* BaSb2O6 (barium metaantimonate) [No. 162]: DFT (PBE) unit-cell parameter a 5.390 Å, lattice parameter c 5.842 Å; vs measured: a = 5.304, c = 5.76 Å (294 K, diffraction)
* Ti2CuAl3 [Cm], Zn substituting for Al (next to 4 Al, 2 Cu and 6 Ti), 16.7% Zn: DFT (PBE) unit-cell parameter a 9.015 Å, b 3.863 Å, lattice parameter c 5.615 Å, doped-site bond distance d_avg, averaged over the 12 nearest neighbours 2.790 Å, volume change per atom -0.505 %
* Li2HfMoO6 [R3]: DFT (PBEsol) unit-cell parameter a 5.147 Å, lattice parameter c 13.77 Å
* HfZr2CN2 [P3m1]: DFT (PBEsol) unit-cell parameter a 3.236 Å, lattice parameter c 7.918 Å
* akimotoite (MgSiO3) [R-3]: DFT-LDA unit-cell parameter a 4.705 Å, lattice parameter c 13.44 Å, ρ_calc 3.883 g/cm³, average nearest-neighbor distance 1.801 Å, shortest nearest-neighbor distance 1.757 Å; vs measured: a = 4.728, c = 13.558 Å (single crystal, single-crystal X-ray diffraction), density = 3.81 g/cm³ (ilmenite type, from unit cell)
* SnC (tin monocarbide) [No. 186], (0001) biaxial strain, ε_∥ = +0.8%: DFT (PBEsol) unit-cell parameter a 3.585 Å, lattice parameter c 11.60 Å
* LiCu3In2 [P-3m1], Ag substituting for Cu (site 1 of 4), 5.56% Ag: DFT (PBE) unit-cell parameter a 4.281 Å, lattice parameter c 14.49 Å, doped-site bond distance d_avg, averaged over the 8 nearest neighbours 2.734 Å, volume change per atom 1.761 %
* Ge3N4 (trigermanium tetranitride), thin film exposing the (0001) face, thickness ≈ 8 Å: DFT (PBE) unit-cell parameter a 8.122 Å, average nearest-neighbor distance 1.811 Å, vertical height h between the lowest and highest atoms 6.896 Å
* Hg3Zn5S8 [P3m1]: DFT (PBE) unit-cell parameter a 3.978 Å, lattice parameter c 26.34 Å
* ordered Mg0.5Zn0.5Cl2 [No. 115], Li on the Mg site (Li_Mg), 1 out of 4: r²SCAN+D3(BJ) unit-cell parameter a 3.708 Å, lattice parameter c 10.60 Å, doped-site bond distance d_avg, averaged over the 4 nearest neighbours 2.315 Å, volume change per atom -1.388 %
* ε-GaTe [P-6m2]: PBE+D3(BJ) unit-cell parameter a 4.089 Å, lattice parameter c 16.52 Å, ρ_calc 5.480 g/cm³, average nearest-neighbor distance 2.562 Å, mean interlayer d-spacing 8.258 Å; vs measured: GaTe (monoclinic, C2/m): density = 5.44 g/cm³
* PbAl2SnO6 [R3]: DFT (PBE) unit-cell parameter a 5.315 Å, lattice parameter c 13.84 Å
* WMoC [No. 160]: DFT (PBE) unit-cell parameter a 2.982 Å, lattice parameter c 14.59 Å, ρ_calc 12.94 g/cm³, average nearest-neighbor distance 2.124 Å, shortest nearest-neighbor distance 2.122 Å
* ordered Sn0.2Si0.3Ge0.5 [No. 5], C on the Ge site (C_Ge) (site 2 of 3), doped with 10% carbon: r2SCAN meta-GGA unit-cell parameter a 12.64 Å, b 5.658 Å, lattice parameter c 8.871 Å, doped-site bond distance d_avg, averaged over the 4 nearest neighbours 2.121 Å, volume change per atom -6.110 %
* ordered Sn0.75Ge0.25O2 [No. 71]: DFT (PBEsol) unit-cell parameter a 6.270 Å, b 6.630 Å, lattice parameter c 6.646 Å
* L10 NiFe [No. 123]: DFT (PBEsol) unit-cell parameter a 2.468 Å, lattice parameter c 3.533 Å, ρ_calc 8.838 g/cm³, average nearest-neighbor distance 2.468 Å, shortest nearest-neighbor distance 2.468 Å; vs measured: a = 2.533, c = 3.582 Å (tetrataenite, X-ray diffraction); NiFe (tetrataenite, P4/mmm): density = 8.275 g/cm³ (calculated from cell)
* GeO2 (germanium oxide) [No. 155]: DFT (PBE) unit-cell parameter a 8.527 Å, lattice parameter c 8.420 Å, ρ_calc 2.949 g/cm³; vs measured: GeO2 (phase not stated): density = 4.28 g/cm³
* CuAl3 [No. 166]: DFT (PBE) unit-cell parameter a 2.832 Å, lattice parameter c 26.16 Å, ρ_calc 3.961 g/cm³, average nearest-neighbor distance 2.664 Å, shortest nearest-neighbor distance 2.608 Å
* LaTaO4 (lanthanum orthotantalate) [No. 12]: DFT (PBEsol) unit-cell parameter a 13.96 Å, b 3.998 Å, lattice parameter c 7.372 Å, ρ_calc 6.437 g/cm³, average nearest-neighbor distance 1.999 Å, conventional-cell β 105.6 deg
* TiZrCN [R3m]: r2SCAN meta-GGA unit-cell parameter a 3.169 Å, lattice parameter c 15.50 Å
* SnO2 [P3121]: DFT (PBE) unit-cell parameter a 5.482 Å, lattice parameter c 6.383 Å, ρ_calc 4.520 g/cm³, average nearest-neighbor distance 1.968 Å, shortest nearest-neighbor distance 1.968 Å; vs measured: SnO2 (cassiterite, P42/mnm): density = 6.99 g/cm³ (gem-quality mineral)
* PdNiGe [No. 129]: DFT (PBEsol) unit-cell parameter a 3.582 Å, lattice parameter c 6.209 Å; vs measured: a = 3.595, c = 6.272 Å (PbFCl type, X-ray diffraction)
* ScOs2 [P63/mmc]: r2SCAN meta-GGA unit-cell parameter a 5.167 Å, lattice parameter c 8.590 Å; vs measured: a = 5.179, c = 8.484 Å (C14)
* monoclinic disilver telluride: DFT (PBEsol) unit-cell parameter a 7.832 Å, b 4.405 Å, lattice parameter c 8.984 Å, ρ_calc 8.710 g/cm³, average nearest-neighbor distance 2.823 Å, conventional-cell β 122.4 deg; vs measured: a = 8.162, b = 4.467, c = 8.973 Å (monoclinic beta phase, P21/c setting, on the paper's own axes), density = 8.405 g/cm³ (hessite, X-ray density)